Formula; Symmetry; Functional; Volume [Å³/atom]; experiment
RbFeTe2; I-4m2, No. 119; r²SCAN+rVV10; 32.9; -
Mn2FePd3Sb3; Imm2, No. 44; r2SCAN; 19.7; -
Tl2HgSb2Te5; Cm; r²SCAN+rVV10; 33.7; -
KNa2Zn3Sb3; Cm; HSEsol; 28.5; -
NaNbSe2; R3m, No. 160; r2SCAN; 20.4; NaNbSe2 (P63/mmc): volume 20.10 Å³/atom (diffraction)
CsTeO3; R3m, No. 160; r²SCAN+rVV10; 17.3; -
NaInS2; Cm, No. 8; r²SCAN+rVV10; 20.6; NaInS2 (R-3m): volume 20.76 Å³/atom (diffraction)
CdCoO3; Pnma, No. 62; r2SCAN; 9.9; -
CuBeSb; F-43m, No. 216; r2SCAN; 16.0; -
Cs2AgAuCl6; I4/mmm; r²SCAN+rVV10; 28.4; volume 29.98 Å³/atom (diffraction)
Cs2Ta3I6Cl3; C2/m; rev-vdW-DF2; 35.5; -
MnVO3F3; P1, No. 1; PBEsol; 11.2; -